Simulation summary

Si5C in I-4m2 was studied in SevenNet-0 (machine-learned potential), where its volume equals 16.2 Å³/atom.
Within DFT (LDA), Cs2AsF5 in I4mm, #107 is found to have a volume of 20.4 Å³/atom.
TiCoAgCu in P4mm, #99 (at 4 GPa) was studied in r²SCAN+rVV10, where its volume equals 13.3 Å³/atom.
Within SCAN0, AgCuMgSiSe4 in I-4 is found to have a volume of 23.2 Å³/atom.
K2PbHgCl6 in R3, #146 was studied in DFT-HSE06, where its volume equals 31.2 Å³/atom.
CsCdP in P4/nmm, #129 was studied in BLYP, where its volume equals 33.8 Å³/atom.
YNbO4 in F-43m, #216 was studied in vdW-DF3-opt1, where its volume equals 32.0 Å³/atom. In the lab, YNbO4 (C2/c) shows a volume of 12.36 Å³/atom (diffraction).
Within BLYP, TlYTe2 in R3m, #160 is found to have a volume of 38.5 Å³/atom.
Ni3In2Sn in P6/mmm, #191 was studied in AM05, where its volume equals 16.7 Å³/atom.
Within DFT-PBEsol, ZnSnSb2 in I-42d is found to have a volume of 31.0 Å³/atom.
Au2LiZn4 in R-3m, #166 was studied in r²SCAN+SOC, where its volume equals 15.9 Å³/atom.
MgTe in Cmc21 was studied in DFT (LDA), where its volume equals 32.5 Å³/atom. Measurements on MgTe (P63mc) find a volume of 32.42 Å³/atom (diffraction).